Computed values

When CrGa (space group P2_13, No. 198) is calculated with r²SCAN+rVV10 (remark: not the ground state; doubtful), the volume is 13 Å³/atom. In the lab, CrGa (R-3m) shows a volume of 13.78 Å³/atom (diffraction).